{"formula": "AgCl6MgNi", "sg": "C2/c, #15", "xc": "r2SCAN+U", "mean Bader charge (Ag) [e]": 0.88, "mean Bader charge (Mg) [e]": 1.74, "mean Bader charge (Ni) [e]": 1.18, "mean Bader charge (Cl) [e]": -0.63}
{"formula": "ordered Hf0.75Ti0.25Ir3", "sg": "P4/mmm, #123", "xc": "r²SCAN", "colour CIELAB (L*)": 77, "colour CIELAB (a*)": 0.00, "colour CIELAB (b*)": -6, "colour CIELAB (C*)": 6}
{"formula": "P7Ru12Sr2", "sg": "P-6, #174", "xc": "r²SCAN", "plasma frequency [eV]": 1.65, "rms Fermi velocity [×10⁵ m/s]": 1.87, "resistivity times mean free path [×10⁻¹⁶ Ω m²]": 37.5, "lowest plasma frequency [eV]": 1.01, "highest plasma frequency [eV]": 2.47, "resistivity times mean free path along best axis [×10⁻¹⁶ Ω m²]": 17.3}
{"formula": "Br6CsCuRh", "sg": "C2, #5", "xc": "r2SCAN+rVV10", "effective density of valence states at 300 K [per cm³]": 6e+20, "distance to the next valence band of its spin [eV]": 0.21, "distance to the valence top of the other spin [eV]": 0.23}
{"formula": "C2SSc4Si", "sg": "P-6m2, #187", "xc": "r²SCAN", "electrons per atom (filled shells, S 3p)": 4.8, "band centre from the Fermi level (filled shells, S 3p) [eV]": -3.72}
{"formula": "LiRh", "sg": "P-6m2, #187", "xc": "r²SCAN", "elastic constant (C11) [GPa]": 291, "elastic constant (C12) [GPa]": 129, "elastic constant (C13) [GPa]": 27.3, "elastic constant (C33) [GPa]": 181, "elastic constant (C44) [GPa]": 20.7}
{"formula": "Ta4BTe5", "sg": "C2/m", "xc": "r²SCAN", "unscreened plasma energy of free electrons [eV]": 2.41, "least unscreened plasma energy over polarisations [eV]": 1.20, "lowest plasmon [eV]": 19.29, "sunlight absorbed by an opaque piece [%]": 55, "daylight through a 10 nm film [%]": 35, "width of hyperbolic range [eV]": 0.23}
{"formula": "GeZnZr", "sg": "Pnma, #62", "xc": "r²SCAN", "mean Bader basin volume (Zr) [Å³]": 15.6, "mean Bader basin volume (Zn) [Å³]": 14.9, "mean Bader basin volume (Ge) [Å³]": 20.7}
{"formula": "MoO3Sr", "sg": "Ibam, #72", "xc": "r2SCAN+U", "distance to the next valence band of its spin [eV]": 0.00}
{"formula": "Cl7SeTi3", "sg": "P3, #143", "xc": "r2SCAN+U+rVV10", "gap slope with pressure [meV/GPa]": -49.7, "calculated gap slope with log volume [eV]": 0.89, "calculated least direct gap slope with log volume [eV]": 0.59, "log moment slope with log volume": 0.01, "hydrostatic bulk modulus [GPa]": 17.8}
{"formula": "BiCrO3", "sg": "R-3c, #167", "xc": "r2SCAN+U", "volume [Å³ per atom]": 12, "observed": "BiCrO3 (C2/c): volume = 11.79 Å³/atom (130 K, diffraction)"}
{"formula": "Sc3Y", "sg": "P6_3/mmc, #194", "xc": "r²SCAN", "electrons per atom (filled shells, Y 4d)": 2.3, "band centre from the Fermi level (filled shells, Y 4d) [eV]": -1.11, "electrons per atom (filled shells, Sc 3d)": 1.8, "band centre from the Fermi level (filled shells, Sc 3d) [eV]": -0.93}